PBEsol run on LaMo₆Se₆S₂ (R-3) finished: atomic volume = 20 Å³ per atom
r2SCAN run on K₂SrNi₄Ge₄ (I4/mmm) finished: atomic volume = 24 Å³ per atom
HSEsol run on K₄₀Cu₇SbO₁₆Se₈ (Fmm2) finished: atomic volume = 27 Å³ per atom
r²SCAN+rVV10 run on TlAgMg₃Te₅ (P1) finished: atomic volume = 34 Å³ per atom
PBEsol run on TaPd₃Te (Amm2) finished: atomic volume = 18 Å³ per atom
r2SCAN run on Zn₃BN₃ (R3c) finished: atomic volume = 11 Å³ per atom
r2SCAN run on Re₂Au₅Al₂Si₂ (I4/mmm) finished: atomic volume = 15 Å³ per atom
r2SCAN run on TaW₃ (Immm) finished: atomic volume = 16 Å³ per atom
r²SCAN+U run on NiAl₂GeO₆ (P-3m1) finished: atomic volume = 10 Å³ per atom
r2SCAN run on RbMgP (P4/nmm) finished: atomic volume = 27 Å³ per atom
r2SCAN run on TaPtAl (Imma) finished: atomic volume = 16 Å³ per atom
r2SCAN run on Ba₃Sc₄O₉ (R-3) finished: atomic volume = 14 Å³ per atom
PBEsol run on Na₂TlHf₆N₉ (P-31m) finished: atomic volume = 13 Å³ per atom
r2SCAN run on silver niobate (R-3) finished: atomic volume = 14 Å³ per atom; vs experiment: AgNbO3 (Pbcm): volume = 12.15 Å³/atom (292 K, diffraction)
HSE06 run on Ni₂CuSn (Fm-3m) finished: atomic volume = 13 Å³ per atom; vs experiment: volume = 13.05 Å³/atom (diffraction)
r2SCAN run on La₈Ru₂Bi₇ (R-3m) finished: atomic volume = 34 Å³ per atom
r²SCAN+U+rVV10 run on iron(II) nitrate (P2₁/c) finished: atomic volume = 11 Å³ per atom
r²SCAN+rVV10 run on Mg₂ZnBeTe₄ (I-4) finished: atomic volume = 29 Å³ per atom
r2SCAN run on LaSc₂O₄ (Cmcm) finished: atomic volume = 13 Å³ per atom
r2SCAN run on Ba₃ZrTi₂N₆ (Pmmn) finished: atomic volume = 17 Å³ per atom
r²SCAN+D4 run on Ta₂VO₃(AsO₄)₃ (P-1) finished: atomic volume = 12 Å³ per atom
r2SCAN run on CaThSb₂ (R-3m) finished: atomic volume = 33 Å³ per atom
r2SCAN run on Pt₅₀SnBi (R-3) finished: atomic volume = 16 Å³ per atom
r2SCAN run on Rb₃Sc₃Po₂Se₄ (C2/m) finished: atomic volume = 31 Å³ per atom